Computed values

Compound  Symmetry  Case  Method  Average volume per atom [Å^3/atom]  expt.
alpha-Li$_{2}$O  -  -  SevenNet-l3i5 (machine-learned potential)  8.4  volume = 8.18 Å³/atom (diffraction)
LiInSe$_{2}$  No. 156  -  LDA  24.6  -
AgNiTaO$_{4}$  No. 95  -  PBE+U  12.7  -
RuIrGeSi  No. 99  -  PBE  13.8  -
Au4InAs  F-43m  -  MACE-MPA-0 (machine-learned potential)  20.5  -
GeSi$_{3}$C$_{3}$Sn  No. 8  -  PBEsol  14.0  -
wurtzite GaN  -  -  PBE  11.7  volume = 11.52 Å³/atom (diffraction)
Li$_{8}$CrO$_{6}$  No. 185  -  PBE+U  9.6  -
Ti$_{2}$NbCu$_{3}$  No. 156  P = 15 GPa  SevenNet-0 (machine-learned potential)  13.2  -
wurtzite InP  No. 186  uniaxially strained by +2% along [0001]  r2SCAN  26.1  unstrained InP (F-43m): volume = 25.27 Å³/atom (diffraction)
NbRu  No. 187  -  LDA  14.9  NbRu (P4/mmm): volume = 15.21 Å³/atom (diffraction)
Mn$_{2}$NiHgAl$_{4}$  No. 47  -  PET-OMat-S (machine-learned potential)  14.3  -
InAl$_{2}$P$_{3}$  No. 156  P = 8 GPa  MACE-MPA-0+D3(BJ) (machine-learned potential)  20.3  -
ZrTi$_{2}$Mo$_{2}$N$_{5}$  No. 12  -  PBE  10.4  -
BaGe  No. 63  -  PBE  33.5  volume = 32.45 Å³/atom (diffraction)
TaMoN2  P3m1  -  PET-MAD-S 1.6 (machine-learned potential)  12.4  -
BiSbSeTe$_{2}$  No. 160  -  PBEsol+D3(BJ)  29.8  -
Ba$_{2}$TiSi$_{2}$O$_{8}$  No. 100  -0.75% equibiaxial strain in (100)  rigid-ion Morse (force field)  14.5  unstrained Ba2TiSi2O8 (P4bm): volume = 14.57 Å³/atom (diffraction)
Pb$_{2}$SnTiO$_{6}$  No. 123  -  PBE  13.2  -
Pb$_{2}$NbSnO$_{6}$  No. 123  -  MACE-MPA-0 (machine-learned potential)  14.0  -
CuCdZn$_{2}$O$_{4}$  No. 6  -  PBEsol  13.3  -
MgZn$_{3}$O$_{4}$  No. 8  Cm ordering, 46% unlike pairs  SevenNet-0+D3(BJ) (machine-learned potential)  12.1  -
W$_{2}$Mo$_{2}$SeTe$_{7}$  No. 6  -  r²SCAN+rVV10  25.5  -
Sc$_{2}$InN$_{3}$  No. 139  -  LDA  11.4  -